Formula	Space group	Case	experiment	Functional	Remark	Result
Na3Pd2Sb	Amm2, No. 38	-	-	r2SCAN	-	net spin moment 0.0 μ_B/atom
Li2RhPb	R-3m	-	-	r2SCAN	-	net spin moment 0.0 μ_B/atom
LuThRh	Pnma, No. 62	-	-	r2SCAN	-	decomposition energy (negative if stable) 40 meV/atom; total DOS at the Fermi energy 0.53 per eV per atom
CsMnI3	P63/mmc	-	-	r2SCAN	-	formation enthalpy -1.2 eV atom⁻¹
CaRe2O8	I-4	-	-	r2SCAN	-	calculated VBM–CBM gap 4.0 eV
IrO(OH)	Pmn21, No. 31	-	-	r²SCAN+D4	-	formation enthalpy -0.8 eV atom⁻¹
Mn3Pd7O20	P2/m	-	-	r²SCAN+U	-	calculated smallest valence-to-conduction band separation at the same k-point 1.01 eV
Cu3NiS4	I-42m, No. 121	-	-	PBEsol	-	formation enthalpy -0.3 eV atom⁻¹
monoclinic thulia	-	gap: HSE06, wavelength: 589, thickness: 500	refractive index = 2.015 (B-type, at 589 nm, only one index listed)	an independent-particle absorption spectrum (PBE, shifted to HSE06's gap)	4f levels left out	calculated energy of the absorption threshold above the fundamental gap 0.27 eV; polarization anisotropy of the absorption onset 0.33 eV; α at λ = 589 nm 0.00 per μm; maximum theoretical power conversion efficiency (PCE) of a solar absorber layer 500 nm thick 0.0 %; n at 589 nm 2.00; birefringence at a wavelength of 589 nm 0.039
KZnBi	P63/mmc, No. 194	-	-	r2SCAN	-	formation enthalpy -0.4 eV atom⁻¹
Na3Fe2N4	P-1	-	-	PBEsol+DMFT at 600 K, paramagnetic	-	DMFT mass enhancement 1/Z 1.7; Sommerfeld constant per formula unit calculated within DMFT 25.7 mJ/(mol K²); maximum root-mean-square z component of the instantaneous local moment in DMFT 2.08 μB; maximum persistent local magnetic moment along one axis in the paramagnetic state (DMFT) 0.9 μB; paramagnetic DMFT band gap 0.0 eV
rhombohedral aluminium carbide	-	-	formation enthalpy = -207.3 kJ/mol (298 K, solution calorimetry in hydrochloric acid)	PBE	-	formation enthalpy -0.1 eV atom⁻¹
Zr2Hg3Ge2Te2	I4/mmm, No. 139	-	-	r2SCAN	-	shear modulus μ 26 GPa; modulus of elasticity 64 GPa
PbGeF6	R-3m, No. 166	-	-	r2SCAN	-	formation enthalpy -2.5 eV atom⁻¹
AgLaI	P-3m1, No. 164	-	-	r²SCAN+rVV10	-	net spin moment 0.0 μ_B/atom
Ca5Sb3	P63/mcm	-	-	r²SCAN+rVV10	-	largest atomic magnetic moment 0.07 μB; volume magnetization μ0M 0.05 T; absolute value of the spin polarization at EF 22 %; lowest energy among non-FM spin configurations, referenced to FM 35 meV per magnetic atom
Na3BiO3	P-1, No. 2	-	-	PBE	-	formation enthalpy -1.4 eV atom⁻¹
Eu3Pt7B2	R-3m, No. 166	-	-	PBE	-	volumetric mass density 14.74 g/cc; decomposition energy (negative if stable) -20 meV/atom; atomisation energy per atom 5.61 eV atom⁻¹; total DOS at the Fermi energy 0.84 per eV per atom
YTiB4	Immm, No. 71	-	-	r2SCAN	-	net spin moment 0.0 μ_B/atom
CsLuSiS4	P212121, No. 19	-	-	the Bethe-Salpeter equation (on r²SCAN's bands)	-	Eb^BSE (lowest singlet exciton) 0.619 eV; first bright exciton energy above S1 368 meV; E(first non-dark singlet) − E(S1) 53 meV; exciton singlet–triplet splitting 40.5 meV
BaSmCuFeO5	P4mm, No. 99	-	-	r²SCAN+U	-	formation enthalpy -2.5 eV atom⁻¹
MgVO3	P-1	-	-	PBE	-	formation enthalpy -2.5 eV atom⁻¹
PbVO3	P4/nmm, No. 129	-	-	r2SCAN	-	formation enthalpy -2.0 eV atom⁻¹
HgCdCoWO6	P1, No. 1	-	-	r²SCAN+U	-	volumetric mass density 7.46 g/cc; decomposition energy (negative if stable) 193 meV/atom
Ba3GeWO8	R3m, No. 160	-	-	an optimally tuned hybrid (PBE-based)	-	optimally tuned short-range exact-exchange fraction 26.5 %; second central moment of the Wannier function used in the tuning procedure 2.47 Å²
Zr5S9F2	Cm	-	-	r²SCAN+rVV10	-	formation enthalpy -2.1 eV atom⁻¹
NaMnF4	I41md	-	NaMnF4 (P21/c): ordered moment = 3.5 μB (for Mn, 4 K, neutron powder diffraction)	r²SCAN+U	-	largest atomic magnetic moment 3.27 μB; volume magnetization μ0M 0.60 T; lowest energy among non-FM spin configurations, referenced to FM 3 meV per magnetic atom
LuRuCdH6	F-43m	-	-	r2SCAN	-	calculated VBM–CBM gap 0.0 eV
BiOF (bismuth oxide fluoride)	Pnma, No. 62	-	BiOF (E0_1 type, P4/nmm): density = 9.1 g/cm³	r2SCAN	-	volumetric mass density 9.27 g/cc; decomposition energy (negative if stable) 13 meV/atom; atomisation energy per atom 3.93 eV atom⁻¹
BaPd4P4	I4/mmm, No. 139	non-spin-polarized	-	r²SCAN+rVV10	-	formation enthalpy -0.5 eV atom⁻¹
KFeF3 (potassium iron trifluoride)	Cmmm, No. 65	-	-	r²SCAN+U fit to orders, mean field	-	T_N^MF (total-energy mapping) 162 K
LiMgRhCl6	P2/m, No. 10	-	-	r2SCAN	-	volume 22 Å³ per atom